LaYSi2O7 (No. 5), with the lattice vectors of YLuSi2O7 by HSEsol => theoretical smallest direct gap 6.788 eV
Zr2SrBaO6 (No. 38), +0.75% [010] uniaxial strain by PBE0@PBE => theoretical smallest direct gap 6.171 eV
Al3AsSb2 (No. 156), [0001], [1-100] shear strain component = +4.5% by GW (G0W0 from LDA) => theoretical smallest direct gap 0.674 eV
ordered Mg0.5Zn0.5O (No. 156), +1.2% [0001] uniaxial strain by HSE06@PBE => theoretical smallest direct gap 3.429 eV; vs measured: Mg0.5Zn0.5O (alloy, P63mc): band gap = 4.5 eV (film)
Zn6MoWN8 (Pm), +1.5% biaxial strain in the (010) plane by HSE06@PBE => theoretical smallest direct gap 3.925 eV
ScInO3 (No. 156) by HSE06 hybrid DFT => theoretical smallest direct gap 3.637 eV
Sn3GeS2Se6 (No. 164) by r2SCAN meta-GGA => theoretical smallest direct gap 0.702 eV
ordered Si0.5Ge0.5O2 (No. 109), +1% [001] uniaxial strain by PBEsol+D3(BJ) => theoretical smallest direct gap 2.911 eV
SnTl2GeCl6 (No. 6) by DFT-LDA => theoretical smallest direct gap 2.631 eV
MoW2Se6, 2D form, with the lattice vectors of W2MoS6 by HSE06@PBE => theoretical smallest direct gap 2.277 eV
SnPbSc2O6 (No. 148) by HSEsol => theoretical smallest direct gap 4.543 eV
AlGaIn6N8 (No. 156), -1.5% [0001] uniaxial strain by HSE06@PBE => theoretical smallest direct gap 1.377 eV
GaBP2 (No. 160) by LAK => theoretical smallest direct gap 1.739 eV
ordered Hf0.5Zr0.5O2 (No. 119) by PBE0 => theoretical smallest direct gap 6.660 eV
ordered Sn0.5Ge0.5Se (No. 26), +2% [100] uniaxial strain, lateral dimensions fixed by rev-vdW-DF2 => theoretical smallest direct gap 0.832 eV
InTlGeCl3I3 (No. 160), biaxially strained by -3% in the (0001) plane by TASK => theoretical smallest direct gap 0.325 eV